Calculated properties

| crystal | space group | system | functional | result | measured |
|---|---|---|---|---|---|
| tetragonal PbRhMg5 | No. 123 | - | r2SCAN | ratio of the second-largest to the largest principal plasma energy 1; solar absorption efficiency of a flat surface 37 %; luminous transmittance in daylight (200 nm film) 0.00 %; localized surface plasmon resonance quality factor −ε1/ε2 at 555 nm 0.37; spectral reflectance at 555 nm 64 %; polarised reflectance contrast ΔR at 555 nm 14 points | - |
| NbMo7AsSe | P4mm | - | r2SCAN+D4 | density 9.13 g cm⁻³; E_compound − E_competing phases 145 meV atom⁻¹; density of states at the Fermi energy 0.58 per eV per atom | - |
| Hg4ZnBr10 | R-3m | - | r2SCAN+rVV10 | cell volume per atom 29 Å3/atom | - |
| rhombohedral ScAsO3 | No. 148 | - | r2SCAN | cell volume per atom 15 Å3/atom | - |
| monoclinic zinc tungsten oxide | - | - | Boltzmann equation in the hybrid HSE06 | relative coherence contribution to the lattice thermal conductivity at 300 K (BTE, HSE06) 10.00 %; highest-to-lowest directional ratio of lattice thermal conductivity κl at 300 K obtained by solving the BTE with HSE06 2.85; HSE06-BTE phonon thermal conductivity at 300 K, minimised over all directions 1.94 W/(m K); mode-averaged relative phonon linewidth ⟨Γ/ω⟩ (HSE06 + BTE, 300 K) 2.90 %; HSE06 lattice thermal conductivity κ_lat at 300 K, averaged over x, y and z 3.65 W/(m K) | thermal conductivity 4.76 W/(m K) (along a, 300 K, steady-state longitudinal heat flow) |
| trigonal Ge3Te2Se | No. 164 | - | r2SCAN+rVV10 | cell volume per atom 25 Å3/atom | - |
| Nb2WO6 | P42/mnm | - | r2SCAN | photon-energy span of the optically clear window above the lowest-lying plasmon mode 1.03 eV; spectral width of the hyperbolic region 0.69 eV; chroma √(a*² + b*²) 11; CIELAB L* 67; colour coordinate a* 3; CIELAB yellow-blue coordinate b* 11 | - |
| tetragonal GaAuZn2Se4 | No. 121 | - | r2SCAN | K0 66 GPa | - |
| rhombohedral NbTaK2O6 | No. 160 | (11-20) face | r2SCAN | surface energy 1.1 J m-2 | - |
| orthorhombic IrRuLaB2 | No. 22 | - | r2SCAN | shear modulus of elasticity 65 GPa; E-modulus 174 GPa | - |
| rhombohedral BiSb2As | No. 160 | - | r2SCAN+rVV10 | K0 40 GPa | - |
| tetragonal BiMg2I | No. 122 | - | r2SCAN | K0 24 GPa | - |